Calculated properties

According to r²SCAN, the scandium zirconium nitride Sc3Zr5N8 [R-3m, No. 166] has a shear modulus of 173 GPa and an E of 420 GPa. According to r²SCAN, the lithium chromium niobium oxide Li24CrNb7O28 [P1, No. 1] has a shear modulus of 60 GPa and an E of 151 GPa. According to r²SCAN, the titanium niobium carbide TiNb3C4 [R-3m, No. 166] has a shear modulus of 210 GPa and an E of 511 GPa. At the r²SCAN level, B6 Ho1 O18 Sc1 Sr6 [R-3, No. 148] shows a shear modulus of 46 GPa and an E of 117 GPa. According to r2SCAN+rVV10, Ga2 Ge1 Se1 [I-42d, No. 122] has a shear modulus of 36 GPa and an E of 90 GPa. At the r²SCAN level, TiV3 intermetallic [P4/nmm, No. 129] shows a shear modulus of 50 GPa and an E of 131 GPa. At the r2SCAN+rVV10 level, the molybdenum indium aluminum antimonide MoIn3Al8Sb12 [P1, No. 1] shows a shear modulus of 23 GPa and an E of 59 GPa. At the r²SCAN level, Ba8NiNb7O28 [Cm] shows a shear modulus of 13 GPa and an E of 37 GPa. At the r²SCAN level, La7Co2In3 intermetallic [Cmmm, No. 65] shows a shear modulus of 21 GPa and an E of 55 GPa. According to r²SCAN, the thallium vanadium oxide TlV4O10 [C2/m, No. 12] has a shear modulus of 32 GPa and an E of 83 GPa. At the r²SCAN level, the tantalum oxide Ta11O2 [P1, No. 1] shows a shear modulus of 79 GPa and an E of 213 GPa. According to r2SCAN+rVV10, the calcium indium nitride Ca2InN [Cmcm, No. 63] has a shear modulus of 36 GPa and an E of 86 GPa. At the r2SCAN+rVV10 level, the bismuth indium telluride BiInTe [P21/m, No. 11] shows a shear modulus of 15 GPa and an E of 38 GPa. According to r2SCAN+D4, tetraarsenic triselenide [R-3m, No. 166] has a shear modulus of 23 GPa and an E of 57 GPa. According to r²SCAN, Sc2CoZn intermetallic [P4/mmm, No. 123] has a shear modulus of 53 GPa and an E of 132 GPa. At the r²SCAN level, the zirconium niobium carbide ZrNb2C3 [P-3m1, No. 164] shows a shear modulus of 204 GPa and an E of 493 GPa. According to r²SCAN, Zr4AsTe5 [R-3m] has a shear modulus of 18 GPa and an E of 45 GPa. In experiments on NiO (Fm-3m), the shear modulus is 90.77 GPa (single crystal, 298 K) and the Young's modulus is 231.9 GPa (single crystal, 298 K). At the r2SCAN+U+rVV10 level, rock-salt nickel monoxide shows a shear modulus of 110 GPa and an E of 283 GPa. At the r2SCAN+rVV10 level, the mercury zinc telluride Hg2ZnTe3 [Imm2, No. 44] shows a shear modulus of 16 GPa and an E of 44 GPa. At the r²SCAN level, SrAg5 intermetallic [P6/mmm, No. 191] shows a shear modulus of 24 GPa and an E of 64 GPa. At the r2SCAN+rVV10 level, V5B6 [Cmmm] shows a shear modulus of 253 GPa and an E of 589 GPa. At the GGA-PBEsol level, Y15CrAu16 intermetallic [Fm-3m, No. 225] shows a shear modulus of 32 GPa and an E of 86 GPa. At the r2SCAN+D4 level, Br2 C1 Tb2 [R-3m, No. 166] shows a shear modulus of 21 GPa and an E of 54 GPa. According to r²SCAN, the calcium palladium germanide Ca2PdGe3 [P6/mmm, No. 191] has a shear modulus of 42 GPa and an E of 105 GPa.